Simulation summary

PBE predicts that YGaN$_{2}$ [P4/mmm, No. 123] (remark: doubtful) has a density of states N(E) averaged over approximately E$_{F}$ ± 0.2 eV of 0.140 states/eV per atom.
r2SCAN predicts that δ2-MoN has a density of states N(E) averaged over approximately E$_{F}$ ± 0.2 eV of 0.443 states/eV per atom and a ⟨v$_{F}$⟩ of 7.307 10⁵ m/s.
WC predicts that Mn6PbGaC2 [P4/mmm] has a density of states N(E) averaged over approximately E$_{F}$ ± 0.2 eV of 0.861 states/eV per atom, a spin polarization near the Fermi level of -25.81 % and a maximum local spin moment of 2.565 μB.
PBEsol predicts that PbBi$_{2}$RuO$_{6}$ [Pmm2, No. 25] (at 12 gigapascals) has a density of states N(E) averaged over approximately E$_{F}$ ± 0.2 eV of 0.340 states/eV per atom.
LDA (VWN) gives In$_{4}$ISe$_{2}$S [Cm, No. 8] a density of states N(E) averaged over approximately E$_{F}$ ± 0.2 eV of 0.475 states/eV per atom.
r2SCAN predicts that HfTa2NbC4 [Cm] has a density of states N(E) averaged over approximately E$_{F}$ ± 0.2 eV of 0.289 states/eV per atom.
r2SCAN gives LuPtSn$_{2}$ [P4/mmm, No. 123] a density of states N(E) averaged over approximately E$_{F}$ ± 0.2 eV of 0.429 states/eV per atom and a ⟨v$_{F}$⟩ of 7.476 10⁵ m/s.
revPBE predicts that CdAl [Fd$\bar{3}$m, No. 227] (remark: doubtful) has a density of states N(E) averaged over approximately E$_{F}$ ± 0.2 eV of 0.375 states/eV per atom.
PBEsol gives YHfFe4 [F-43m] (spins ferromagnetic) a density of states N(E) averaged over approximately E$_{F}$ ± 0.2 eV of 0.729 states/eV per atom, a spin polarization near the Fermi level of 13.94 % and a maximum local spin moment of 1.761 μB.
PBEsol gives ordered Ta$_{0.6}$Nb$_{0.4}$C [C2/m, No. 12] (+2.4% (010) biaxial strain) a density of states N(E) averaged over approximately E$_{F}$ ± 0.2 eV of 0.346 states/eV per atom, a total energy per atom referenced to zero strain of 24.21 meV/atom and an average of the two in-plane principal stresses (tension taken as positive) of 15.05 GPa.
AM05 predicts that YPt2Sn2 [I4/mmm] has a density of states N(E) averaged over approximately E$_{F}$ ± 0.2 eV of 0.517 states/eV per atom.
PW91 gives fcc Co a density of states N(E) averaged over approximately E$_{F}$ ± 0.2 eV of 1.128 states/eV per atom, a ⟨v$_{F}$⟩ of 3.794 10⁵ m/s, a spin polarization near the Fermi level of -73.62 % and a maximum local spin moment of 1.665 μB. Measurements on Co (cubic close-packed (fcc), nanocrystalline, Fm-3m) find an ordered moment of 1.8 μB (film, 21.6 nm, for Co, 300 K, SQUID magnetometry).